Simulation summary

formula, symmetry, case, method, remark, result, lab value
BaSr2V2O8, R3m, -, DFT-PBEsol, -, "orientationally averaged electronic relative permittivity εr,∞ 3.954; mean long-wavelength refractive index 1.988; linear birefringence (e-ray index minus o-ray index) 0.022", -
W7Ru, C2/m, -, AM05, -, N(E) within ~0.2 eV of EF 0.748 states/eV per atom, -
AgCd2InS4, I-42m, at 6 GPa, hybrid DFT (HSE06), -, computed Eg 1.89 eV, -
CdSnSe, P3m1, -, GAM, -, cell volume per atom 34.2 Å^3/atom, -
LaZnAl3, I-4m2, -, DFT (r2SCAN), -, product of resistivity and electron mean free path along the c direction 30.84 10⁻¹⁶ Ω m², -
HfTeSe2S2, P-1, -, r²SCAN+D3(BJ), -, reciprocal of the direction-averaged inverse hole effective mass 0.225 m_0; frequency of the highest optical mode at Γ in the computed cell 301.0 cm-1; mixing enthalpy with respect to C2/m HfTeSe4 and C2/m HfTeS4 3.750 meV/atom, -
La2PtMgN, P4/mmm, -, hybrid DFT (HSE06), -, bulk modulus B 90 GPa, -
Mg2RhIn3, R-3m, -, PET-MAD-S 1.6 (machine-learned potential), -, ΔEf -0.20 eV per atom, -
zirconium monotelluride, P-6m2, -, DFT (r2SCAN), -, N(E) within ~0.2 eV of EF 0.144 states/eV per atom; polycrystalline shear modulus in the Voigt-Reuss-Hill approximation 59.31 GPa; Hill-averaged Young's modulus 148.5 GPa; elastic stiffness c11 138.0 GPa; elastic stiffness c12 61.74 GPa; elastic stiffness c13 80.36 GPa, -
MgSc2CSn, P4/mmm, -, BEEF-vdW, -, cell volume per atom 18.3 Å^3/atom, -
SrMgAg, P4/nmm, on the lattice of SrMgZn, DFT (LDA), -, N(E) within ~0.2 eV of EF 0.631 states/eV per atom, -
SrSbO3, R-3, -, hybrid DFT (HSE06), -, ΔEf -2.00 eV per atom, -
β-cristobalite SiO2, I-42d, +1% uniaxial strain along [100], hybrid DFT (HSE06), -, c-axis length 7.312 angstrom; volumetric mass density 2.121 g/cm^3; average nearest-neighbour interatomic distance 1.609 angstrom; distance from oxygen to the closest atom in its first coordination shell 1.608 angstrom; longest O bond length in the first coordination shell 1.610 angstrom, "unstrained SiO2 (hexagonal quartz-like): density 2.65 g/cm³; unstrained SiO2 (β-cristobalite, I-42d): a = 5.07, c = 7.17 Å"
NbAu2Zn3, P4/mmm, -, DFT (r2SCAN), -, ΔEf -0.17 eV per atom, -
Ca4CuAu3Ga2, Cm, -, r²SCAN+D4+SOC, -, cell volume per atom 22.0 Å^3/atom, -
LiCaP, P-6m2, on the lattice of LiSrP, MS2, -, computed Eg 0.70 eV, -
Ca2La4Sn2AsN, I4/mmm, -, DFT-PBEsol, -, computed Eg 0.00 eV, -
β-mercury sulfide, -, -0.5% uniaxial strain along [001], hybrid DFT (HSE06), -, "computed lowest direct bandgap 0.401 eV; E_strain 0.102 meV/atom; σ (uniaxial, tension positive) -0.243 GPa", "HgS (F-43m): optical gap 0.54 eV (film, absorption edge from transmission and reflection)"
Cu2ZnGeS3Te, Cm, +4.5% shear strain between [001] and [010], hybrid DFT (HSE06), without LO-TO splitting, highest phonon wavenumber at q = 0 (without LO–TO splitting) 370 cm-1, -
Mg2HgSeTe2, Cm, -, DFT (r2SCAN), -, frequency of the lowest Γ-point optical mode (negative values denote imaginary frequencies) 33.02 cm-1, -
SrCaAuSb, F-43m, +0.75% uniaxial strain along [100], DFT (r2SCAN), -, "E_strain 0.239 meV/atom; σ (uniaxial, tension positive) 0.360 GPa", -
SrRuIrSi2, I-4m2, -, MS-PBEl, -, computed Eg 0.00 eV, -
Si2Te, Cmcm, at 8 GPa, r²SCAN+rVV10, -, unit-cell parameter a 3.819 angstrom; b-axis lattice constant 18.88 angstrom; c-axis length 3.753 angstrom; volumetric mass density 4.512 g/cm^3; average nearest-neighbour interatomic distance 2.362 angstrom; distance from tellurium to the closest atom in its first coordination shell 2.487 angstrom, -
AlB2N3, P-4m2, at 1.5 GPa, hybrid DFT (HSE06), -, volume change -0.463 %, -